Computed values

HO2RbS (space group C2/m), neutral rubidium vacancy defect (10-fold site), 40-atom cell by DFT-PBEsol (remark: doubtful: the cell isn't fully relaxed) → net spin moment of the cell 1 μB, largest spin moment on one atom 0.254 μB
Ti2TaGe (space group P4/mmm), In substituting for Ge, 1 in 8 by MACE-MPA-0 (machine-learned potential) → substitution energy 1.19 eV
Ba2HfSe4 (space group I4/mmm), (1 0 0) slab, 7.7 Å film by DFT (r2SCAN) → electron affinity 3.23 eV
SSeSi (space group Cmmm), arsenic substitutional on selenium, 1 in 16 by r2SCAN+D3(BJ) → net spin moment of the cell 1 μB, largest spin moment on one atom 0.403 μB
Al4C6Hf2Nb (space group R-3m), vanadium substitutional on hafnium, 1 in 8 by DFT (r2SCAN) → density of states within about 0.4 eV of the Fermi level 0.184 states/eV per atom
UB2O6 (space group C2/c), sheet, 2 layers by rVV10 → cleavage energy 0.43 J/m2
MgZn2Te3 (space group I-4m2), (100) surface, 10.9 Å film by DFT-PBEsol → electron affinity 3.51 eV
SrRhCoAs2 (space group I-4m2), (100) surface, 3.9 Å film by hybrid DFT (HSE06) → density of states within about 0.2 eV of the Fermi level 0.250 states/eV per atom, spin polarisation near the Fermi level 38.43 %, largest spin moment on one atom 1.976 μB
Ir3Pt (space group I4/mmm), (1 0 0) slab, 5.8 Å film by r2SCAN+SOC → work function 5.56 eV
AlO4W (space group C2/m) by DFT (r2SCAN) → formation energy -2.71 eV/atom
4H-tin(IV) sulfide (space group P63mc) by LDA+SOC → theoretical widest gap near the Fermi level 1.132 eV, theoretical gap between filled and empty levels 1.132 eV; vs experimental value: band gap 2.22 eV (4-layer polytype, optical absorption)
AgAuSn (space group F-43m), (1 1 0) slab, 11.3 Å film by rVV10 (remark: doubtful: it includes the strain energy of another functional's geometry) → surface energy 0.80 J/m2
Co3Fe2Mn2 (space group I4/mmm) by DFT-PBEsol → formation energy 0.08 eV/atom
Zr2PdAl3 (space group P63/mmc), Li substituting for Pd, 1 in 6 by r2SCAN+D3(BJ)-ATM+SOC → substitution energy 1.93 eV
AlCaGa2InIr (space group Pmma), zirconium substitutional on calcium, 1 in 4 by r2SCAN+rVV10 → density of states within about 0.4 eV of the Fermi level 0.200 states/eV per atom
Ag2I4Te (space group I4/m), (1 0 1) slab, 11.0 Å film by optB88-vdW → electron affinity 4.12 eV
MgO6Sn4Zn (space group Cm) by DFT (LDA) (remark: doubtful: it includes the strain energy of another functional's geometry) → formation energy -1.70 eV/atom
AlIrTaTc (space group F-43m), (1 1 0) slab, 10.9 Å film by PET-OMat-S (machine-learned potential) → surface energy 2.56 J/m2
AlNiPPd4 (space group P4/mmm), neutral nickel self-interstitial, 28-atom cell by DFT-PBEsol → density of states within about 0.4 eV of the Fermi level 0.383 states/eV per atom
CaPS3 (space group R-3) by r2SCAN+D3(BJ) → lattice constant a 6.487 Å, lattice constant c 19.31 Å
V5Sn (space group Cmmm), (100) surface, 8.7 Å film by hybrid DFT (HSE06) → theoretical band gap 0.00 eV
AlGaPdRu (space group F-43m), nickel substitutional on aluminum, 12.5% Ni by DFT (r2SCAN) → lattice constant a 6.014 Å, mean distance from the doped site to its 8 nearest neighbours 2.622 Å, change in volume per atom -0.656 %
AlPd2 (space group Pnma), (0 0 1) slab, 3.9 Å film by HSE03 (remark: doubtful: it includes the strain energy of another functional's geometry) → surface energy 1.71 J/m2
Gd7O12 (space group R-3), sulfur substitutional on oxygen (3-fold site), 1 in 24 by r2SCAN50 → theoretical widest gap near the Fermi level 7.596 eV, theoretical gap between filled and empty levels 7.596 eV, net spin moment of the cell 98 μB, largest spin moment on one atom 6.973 μB
Ag2La6Zn (space group P-3m1) by DFT-PBEsol → bulk modulus 43 GPa
GaMoTa2 (space group P4/mmm) by r2SCAN+rVV10 → density of states within about 0.4 eV of the Fermi level 0.528 states/eV per atom
SSnTe (space group Pmc21) by r2SCAN+D3(BJ) → volume 27.8 Å³/atom
S7Sn8Te (space group Cm) by rev-vdW-DF2 → volume 25.9 Å³/atom
AuCuInSn3 (space group P3m1), neutral gold vacancy defect (next to 1 Au, 1 Cu and 6 Sn), 36-atom cell, from the pure elements by hybrid DFT (HSE06) (remark: doubtful: it includes the strain energy of another functional's geometry) → formation energy 0.57 eV
Al4AsPSb2 (space group R3m), germanium substitutional on aluminum (next to 1 As and 3 P), 1 in 16 by DFT (r2SCAN) → lattice constant a 4.177 Å, lattice constant c 40.65 Å, mean distance from the doped site to its 4 nearest neighbours 2.558 Å, change in volume per atom 0.555 %
CoGePt, (010) slab, about 9 Å thick (on the ordered crystal's own axes), with Ru for the outermost Co by DFT-PBEsol → work function 4.95 eV
Pd9YZr2 (space group P4/mmm), neutral zirconium-on-palladium antisite defect (site 1 of 4), 24-atom cell by MS-PBEl → density of states within about 0.4 eV of the Fermi level 0.408 states/eV per atom